First-principles data

Q: What does PBEsol give for monoclinic MgCd3S2Se2 (Cm) (-3% biaxial strain in the (001) plane)?
A: The electron band mass is 0.12 mₑ.

Task: estimate the rigid-ion Morse (force field) result for hexagonal MgZn2O3 (P63mc).
Answer: relative energy taking the P3m1 atomic ordering with 33% unlike-species pairs as zero -0.006 meV/atom

Task: estimate the PBE result for RuCoSi3 (P-4c2).
Answer: largest local spin magnetic moment μ_spin 0.000 Bohr magnetons

Q: What does PBE give for AlB2-type scandium diboride (P6/mmm) (remark: without LO-TO splitting)?
A: The highest optical phonon frequency at Γ is 769 cm⁻¹.

Task: estimate the LDA result for trigonal LaYSe3 (P3m1).
Answer: average volume per atom 26 A^3/atom

Task: estimate the PET-OMat-S (machine-learned potential) result for trigonal Hg5Zn3S7Se (P3m1).
Answer: average volume per atom 25 A^3/atom

Task: estimate the MACE-MPA-0 (machine-learned potential) result for hexagonal ZnIn2GeO6 (P-6m2) (remark: without LO-TO splitting).
Answer: highest optical phonon frequency at Γ 727 cm⁻¹

Task: estimate the PBEsol result for cubic CaTiO3 (Pm-3m).
Answer: calculated band-gap energy 1.9 eV
When CaTiO3 (Pnma) is measured, the band gap is 3.5 eV (approximate value).

Task: estimate the PBE result for Sr2MgB2O6 (C2/m) (+1.5% biaxial strain in the (010) plane).
Answer: elastic strain energy 2.620 meV/atom and average in-plane normal stress (+ tensile, − compressive) 2.632 GPa

Q: What does HSE06 give for rhombohedral MgZnGe2O6 (R3)?
A: The calculated minimum direct energy gap is 5.027 eV.

Task: estimate the PBEsol+U result for trigonal Cd3BeS2Se2 (P3m1).
Answer: calculated minimum direct energy gap 0.979 eV

Task: estimate the PBE+D3(BJ) result for rhombohedral GaS (gallium monosulfide) (R-3m).
Answer: ΔE (vs. P63/mmc phase) 5.19 meV/atom

Task: estimate the r²SCAN result for monoclinic WTaS2Se2 (Pm) (remark: doubtful: it includes the strain energy of another functional's geometry).
Answer: ΔEf -0.9 eV/atom

Task: estimate the LDA result for bcc Fe (Im-3m).
Answer: net magnetic moment μ 2.1 Bohr magnetons per atom
Measurements on it find a saturation moment per atom of 2.22 μB (magnetization).

Q: What does PET-OMat-S (machine-learned potential) give for trigonal PtAuNi2Si2 (P3m1)?
A: The average volume per atom is 14 A^3/atom.

Q: What does r²SCAN give for tetragonal Cs2RbFeF5 (P4/mbm)?
A: The largest local spin magnetic moment μ_spin is 3.700 Bohr magnetons.

Task: estimate the PBE result for Ge2N2O (Cmc21) (-1% biaxial strain in the (100) plane).
Answer: a-axis lattice constant 9.473 Å, b 5.781 Å, lattice parameter c 5.127 Å, mass density 4.478 g/cm³, ⟨dNN⟩ 1.802 Å and d_min(Ge–first shell) 1.781 Å
Experimentally, Ge2N2O (Cmc21) has a = 9.312, b = 5.755, c = 5.105 Å (diffraction, on the paper's own axes).

Q: What does PET-OMat-S (machine-learned potential) give for Sr2GaTaO6 (I4/m) (-1% uniaxial strain along [001])?
A: The average volume per atom is 13 A^3/atom.
As measured, unstrained Sr2GaTaO6 (I4/m) has a volume of 12.27 Å³/atom (298 K, diffraction).

Task: estimate the r²SCAN result for tetragonal SrPbTi2O6 (P4/mmm) (-3% uniaxial strain along [001], other dimensions held) (remark: doubtful).
Answer: harmonic mean of the directional hole effective masses 1.669 mₑ

Q: What does MACE-MPA-0 (machine-learned potential) give for orthorhombic Al3PAsSb (Imm2)?
A: The θD from the mean sound velocity is 354.4 K.

Task: estimate the r2SCAN+D3(BJ) result for ZrSn2S6 (C2/m) (-1.5% biaxial strain in the (001) plane).
Answer: electron band mass 0.73 mₑ

Task: estimate the PBE result for hexagonal TbCoAs (P63/mmc).
Answer: a-axis lattice constant 4.030 Å and lattice parameter c 15.76 Å

Task: estimate the PET-OMAD-S (machine-learned potential) result for hexagonal AlB2 (aluminium diboride) (P6/mmm).
Answer: Hill shear modulus 104.8 GPa, Young's modulus (Voigt–Reuss–Hill average) 264.6 GPa, elastic stiffness constant C11 564.4 GPa, elastic stiffness constant C12 97.27 GPa, elastic stiffness constant C13 -0.44 GPa and elastic stiffness constant C33 394.0 GPa
When it is measured, the Young's modulus is 500 GPa (single crystal, platelets, tensile, in platelet plane).

Task: estimate the MACE-MPA-0 (machine-learned potential) result for α-moly disilicide (I4/mmm).
Answer: ΔEf -0.5 eV/atom
In the lab, it shows a formation enthalpy of -132 kJ/mol (298 K, Knudsen effusion).